Computed values

## Pb5Se4Te (C2/m)
r²SCAN results
calculated band gap: 0.8 eV

## RhSn2 (Fm-3m), +2% biaxial strain in the (001) plane
HISS results
remark: without LO-TO splitting
highest zone-center phonon: 164 cm-1

## TaRu5 (Cmmm)
PBEsol results
elastic Debye temperature: 456.2 K

## SrCu2Te2 (I4/mmm)
HSE12s+SOC results
electron effective mass: 0.25 m_e

## NaEuS2 (R-3m)
HSE12s results
magnetic moment: 1.5 μB/atom

## LiNbO3-type MgSiO3
TPSS results
volume: 8 Å³/atom
expt.: MgSiO3 (Pbca): volume = 10.41 Å³/atom (diffraction)

## AgYTe2 (R3m)
r²SCAN results
formation energy: -0.9 eV/atom

## CsHgBiBr3Cl3 (P1), on the lattice of RbHgBiBr3Cl3
r²SCAN results
remark: without LO-TO splitting
highest zone-center phonon: 253 cm-1

## LiSn2Cl5 (P1)
HSE06 results
electron effective mass: 0.77 m_e

## ZrTiBSe (P-6m2)
LDA results
remark: doubtful: it includes the strain energy of another functional's geometry
formation energy: -1.1 eV/atom

## Cd3STe2 (P63mc)
r²SCAN+SOC results
volume: 32 Å³/atom

## AgGaO2 (I-42d)
HSE06 results
lattice constant a: 5.109 Å
lattice constant c: 8.397 Å
density: 6.351 g/cm³
mean distance to the nearest neighbour: 1.983 Å
shortest distance from Ga to its first shell of neighbours: 1.846 Å
longest distance from Ga to its first shell of neighbours: 1.846 Å

## CrTiSi3C5 (P3m1), (0001) biaxial strain, ε = -1%
r²SCAN results
remark: without LO-TO splitting
highest zone-center phonon: 840 cm-1

## Na4Be4AsP3 (I4mm), at p = 3 GPa
HSE06 results
calculated band gap: 2.2 eV

## InGaZnO4 (R3m), -3% biaxial strain in the (11-20) plane
LAK results
calculated smallest direct gap: 2.041 eV
expt.: unstrained InGaZnO4 (R-3m): band gap = 3.5 eV (single crystal)

## KLi2F3 (Immm)
PBEsol results
remark: without LO-TO splitting
highest zone-center phonon: 471 cm-1

## LiScAlBiO6 (R3), +3% uniaxial strain along [1-100], other dimensions held
PBEsol results
calculated smallest direct gap: 1.244 eV

## MgZn2Al2O6 (R3m)
SevenNet-l3i5 (machine-learned potential) results
volume: 11 Å³/atom

## Co2NiAl3 (P4/mmm)
HSE06 results
volume: 11 Å³/atom

## TaS (I41md)
HSE06 results
lowest optical phonon at the zone centre (negative if imaginary): 115.8 cm⁻¹

## FrCsAgGaCl6 (F-43m)
PBEsol+SOC results
volume: 26 Å³/atom

## HfTi5W2Zn4 (I4/mmm)
r²SCAN+D3(BJ) results
volume: 16 Å³/atom

## InAl2N3 (Cc), at the lattice parameters of GaAl2N3
r²SCAN results
remark: without LO-TO splitting
highest zone-center phonon: 853 cm-1

## TiV2 (Fd-3m)
r²SCAN+rVV10 results
volume: 15 Å³/atom

## CsInBr2 (R-3m)
PET-MAD-S 1.6 (machine-learned potential) results
volume: 42 Å³/atom

## Mo3S4SeTe (Cm)
r²SCAN+D3(BJ) results
lattice constant a: 13.06 Å
lattice constant b: 3.252 Å
lattice constant c: 9.974 Å
density: 5.839 g/cm³
mean distance to the nearest neighbour: 2.444 Å
β of the conventional cell: 123.3 °

## HfS3 (P21/m), [100]–[010] shear strain: +5.4%
MACE-MPA-0+D3(BJ) (machine-learned potential) results
energy relative to the unstrained cell: 6.196 meV/atom
shear stress: 1.851 GPa

## In2GaAsP2 (I-4m2)
SOGGA results
volume: 24 Å³/atom

## Mg2Ag6B (Fm-3m)
PET-MAD-S 1.6 (machine-learned potential) results
shear modulus (Hill average): 9.95 GPa
Young's modulus (Hill average): 28.73 GPa
elastic constant C11: 103.1 GPa
elastic constant C12: 76.59 GPa
elastic constant C44: 8.19 GPa
Poisson's ratio (Hill average): 0.444

## Pt2SeS (Fmmm)
r²SCAN results
remark: without LO-TO splitting
highest zone-center phonon: 398 cm-1

## Ba2MgP2 (Cmc21)
PBEsol results
elastic Debye temperature: 263.6 K

## Ca6ZrO8 (Fm-3m)
r²SCAN results
calculated band gap: 4.6 eV